When intermetallic Al5CoPd3Pt in Pmm2, orthorhombic is calculated with MACE-MPA-0 (machine-learned potential), the GH is 49.92 GPa, the E_Hill is 136.3 GPa, the νH is 0.365, the longitudinal wave velocity of the polycrystalline aggregate is 5.256 km s⁻¹, the isotropic aggregate VS is 2.423 km s⁻¹ and the Debye temperature from elastic wave velocities is 338.6 K. Experimentally, C2N2S2Se (Pnma) has a volume of 20.37 Å³/atom (diffraction). We ran MACE-MPA-0+D3(BJ) (machine-learned potential) on C2N2S2Se in Pnma, orthorhombic and found that its V/N is 19.9 A^3/atom. We ran EV93 on CaB2O3F2 in P31m, trigonal (at the lattice parameters of SrB2O3F2) and found that its computed band-gap energy is 6.96 eV. We ran r²SCAN on CoCs2SeSF in Cm, monoclinic ([11-20] axis strained uniaxially by -1%) (remark: doubtful) and found that its harmonic average of the effective mass of holes over crystal directions is 2.557 mₑ. When intermetallic HoFe3Zn2 in P6/mmm, hexagonal is calculated with PET-OMat-S (machine-learned potential), the E_form is -0.07 eV atom⁻¹. In experiments on MgS (Fm-3m), the bulk modulus is 78.9 GPa (powder, high-pressure equation of state). When B4 magnesium sulfide is calculated with PET-OMat-S (machine-learned potential), the bulk elastic modulus is 55 GPa. We ran r²SCAN on Pb4CdS4Te in I4/m and found that its a is 9.531 Å, its lattice parameter c is 5.980 Å, its density ρ is 7.318 g/cm^3 and its average distance from each atom to its closest neighbor is 2.821 Å. When Ti2GaC MAX phase in P63/mmc (-1.5% biaxial strain in the (11-20) plane) is calculated with SevenNet-0 (machine-learned potential), the total energy per atom referenced to zero strain is 4.860 meV per atom and the average in-plane stress (tensile positive) is -3.786 GPa. When KTaF6 (potassium hexafluorotantalate) in P42/mcm, tetragonal is calculated with MGGAC, the computed band-gap energy is 7.13 eV. When Ni4Rh3PdAs2P2 in P1, triclinic is calculated with HSE06, the computed band-gap energy is 0.00 eV. When the chromium tantalum niobium carbide CrTa4NbC6 in P2/m, monoclinic is calculated with PET-OMat-S (machine-learned potential), the bulk elastic modulus is 290 GPa. We ran PBEsol on intermetallic CoAg4Cu3 in P3m1, trigonal and found that its DOS near EF (about ±0.2 eV) is 0.506 states/eV per atom, its spin polarization ratio near the Fermi energy is -41.49 % and its maximum local spin moment is 1.773 μB. When AgC2N3 (silver dicyanamide) in Cmcm, orthorhombic ([001] axis strained uniaxially by -1%) is calculated with LAK, the computed lowest direct band-gap energy E_dir is 3.711 eV. When the hafnium carbide Hf4C3 in R-3m, rhombohedral is calculated with r²SCAN, the bulk elastic modulus is 183 GPa. We ran MACE-MPA-0 (machine-learned potential) on intermetallic MnFeSn in Pnma, orthorhombic and found that its V/N is 15.4 A^3/atom. When SrCaCoMoO6 in P4/n is calculated with PBEsol (remark: doubtful: two programs disagree under PBEsol), the spin polarization ratio near the Fermi energy is -67.04 %.